First-principles data

When intermetallic Mo2Re2ZnAl (space group Cm) (under biaxial strain of +3.6% in the (100) plane) is calculated with PBE, the density of states within about 0.2 eV of the Fermi energy is 0.626 states/eV per atom, the ΔE vs. the undeformed cell is 35.45 meV per atom and the mean in-plane stress (negative in compression) is 10.13 GPa.
When the silver dysprosium sulfide AgDyS2 (space group R-3m) is calculated with PBE, the formation energy per atom is -1.25 eV/atom.
We ran PET-OMat-S (machine-learned potential) on Ru2Rh (space group C2/c) and found that its formation energy per atom is 0.01 eV/atom.
We ran MACE-MPA-0 (machine-learned potential) on GaB3P4 (space group P-43m) and found that its isotropic shear modulus μ (Hill approximation) is 62.63 GPa, its E_VRH is 160.3 GPa, its elastic stiffness c11 is 174.9 GPa, its elastic stiffness c12 is 94.68 GPa, its elastic stiffness c44 is 84.44 GPa and its Voigt-Reuss-Hill Poisson ratio ν_VRH is 0.280.
When the potassium lanthanum zirconium selenide KLaZr2Se6 (space group P4/mmm) (under 4.5 GPa pressure) is calculated with PBEsol, the lattice parameter a is 5.054 Å, the unit-cell edge length c is 10.15 Å, the theoretical density is 5.345 g/cm3, the ⟨dNN⟩ is 2.725 Å, the distance from potassium to the closest atom in its first coordination shell is 3.573 Å and the d_max from K to its first coordination shell is 3.851 Å.
When HfZr2GeO8 (space group I-4) (under biaxial strain of +1% in the (001) plane) is calculated with PBEsol, the lattice parameter a is 5.042 Å, the unit-cell edge length c is 10.34 Å, the theoretical density is 7.093 g/cm3, the ⟨dNN⟩ is 1.952 Å, the distance from zirconium to the closest atom in its first coordination shell is 2.051 Å and the d_max from Zr to its first coordination shell is 2.245 Å.
When BaMgF2I2 (space group Cm) is calculated with PET-MAD-S 1.6 (machine-learned potential), the mean atomic volume is 27.5 Å3/atom.
When Mg2HgS2Se (space group Cm) is calculated with LDA, the frequency of the lowest Γ-point optical mode (negative values denote imaginary frequencies) is 41.61 cm^-1, the average high-frequency dielectric constant is 5.794 and the directionally averaged long-wavelength refractive index is 2.407.
When Al2NP (space group P-6m2) is calculated with B3PW91, the theoretical direct band gap is 2.418 eV.
When ZrVTa2Si2 (space group Amm2) (at 6 GPa) is calculated with LAK, the density of states within about 0.2 eV of the Fermi energy is 0.613 states/eV per atom.
We ran PBE on the tantalum niobium nitride Ta3Nb5N8 (space group Imm2) ([001] axis strained uniaxially by +1.2%) and found that its d_max from Nb to its first coordination shell is 2.247 Å and its average transverse strain is -0.288 %.
When BiSb3Se2Te4 (space group Imm2) is calculated with r²SCAN, the mean atomic volume is 30.7 Å3/atom.
We ran PBE on the hafnium zirconium molybdenum oxide HfZrMo2O8 (space group C222) and found that its net spin moment is 0.30 μ_B/atom.
We ran PET-OMAD-S (machine-learned potential) on TaC (space group R3m) (remark: doubtful: it includes the strain energy of another functional's geometry) and found that its formation energy per atom is 0.10 eV/atom. Measurements on TaC (phase not stated) find a formation enthalpy of -144.1 kJ/mol, or -0.7467 eV/atom (single crystal, 298.15 K, extrapolated to x = 1 from TaC_x data, oxygen bomb calorimetry).
We ran MACE-MPA-0 (machine-learned potential) on intermetallic TiAlCo6 (space group P4/mmm) and found that its frequency of the lowest Γ-point optical mode (negative values denote imaginary frequencies) is 133.7 cm^-1.
We ran rev-vdW-DF2 on Sn2Si3C4Ge (space group R3m) (at 1.5 GPa) and found that its mean atomic volume is 14.6 Å3/atom.
When B4AlP4As (space group Imm2) is calculated with MACE-MPA-0 (machine-learned potential), the mean atomic volume is 13.5 Å3/atom.
When intermetallic BaZrAl8 (space group C2/m) ([010] axis strained by +3.6%, remaining dimensions unchanged) is calculated with PBEsol (remark: doubtful), the ΔE vs. the undeformed cell is 7.703 meV per atom.
We ran PET-MAD-S 1.6 (machine-learned potential) on ZnGeHf2P4 (space group I-4) and found that its frequency of the lowest Γ-point optical mode (negative values denote imaginary frequencies) is 65.74 cm^-1.
When the hafnium nickel silicide HfNi2Si2 (space group I4/mmm) (under biaxial strain of -1% in the (001) plane) is calculated with r²SCAN, the density of states within about 0.2 eV of the Fermi energy is 0.518 states/eV per atom, the ΔE vs. the undeformed cell is 2.033 meV per atom and the mean in-plane stress (negative in compression) is -2.465 GPa.
We ran rev-vdW-DF2 on the tungsten molybdenum telluride WMo3Te8 (space group Imm2) (under 6 GPa pressure) (remark: doubtful) and found that its electron band mass is 0.39 m_0.
We ran LDA on Ge2Sc2Te5 (space group P-3m1) and found that its electron band mass is 0.44 m_0.
When WGeO4 (space group I-4m2) is calculated with revTPSS, the theoretical energy gap is 0.00 eV.
We ran MACE-MPA-0 (machine-learned potential) on the aluminum indium antimonide AlInSb2 (space group P3m1) and found that its formation energy per atom is 0.02 eV/atom.
When HfSSe (space group C2/m) (under 3 GPa pressure) is calculated with r²SCAN+rVV10, the mean atomic volume is 22.2 Å3/atom.
We ran PBE on intermetallic Ta4Cr3Mn5 (space group P-6m2) and found that its net spin moment is 0.39 μ_B/atom.
When the cadmium zinc chloride Cd2ZnCl6 (space group C2/m) (under biaxial strain of -0.8% in the (010) plane) is calculated with PBE+D3(BJ), the electron band mass is 0.37 m_0.
When AgCu3O2 (space group Cmce) (+2% biaxial strain in the (001) plane) is calculated with PBE0, the theoretical energy gap is 2.63 eV.
When intermetallic Fe3Pd5 (space group Pm) is calculated with EAM (force field), the isotropic shear modulus μ (Hill approximation) is 54.16 GPa, the E_VRH is 147.4 GPa, the Voigt-Reuss-Hill Poisson ratio ν_VRH is 0.360, the longitudinal acoustic velocity (polycrystalline average) is 4.840 km s⁻¹, the transverse wave speed cT in a polycrystalline solid is 2.260 km s⁻¹ and the Debye temperature ΘD from the average sound velocity is 316.6 K.
We ran PBE+D3(BJ) on the indium gold oxide InAuO (space group Cmme) (remark: doubtful) and found that its density of states within about 0.2 eV of the Fermi energy is 0.077 states/eV per atom.
We ran SevenNet-0 (machine-learned potential) on orthorhombic CrVO4 and found that its mean atomic volume is 12.3 Å3/atom. Experiment gives it a volume of 11.38 Å³/atom (diffraction).
When the aluminum oxide Al2O3 (space group R3m) is calculated with rigid-ion Morse (force field), the frequency of the lowest Γ-point optical mode (negative values denote imaginary frequencies) is 200.4 cm^-1.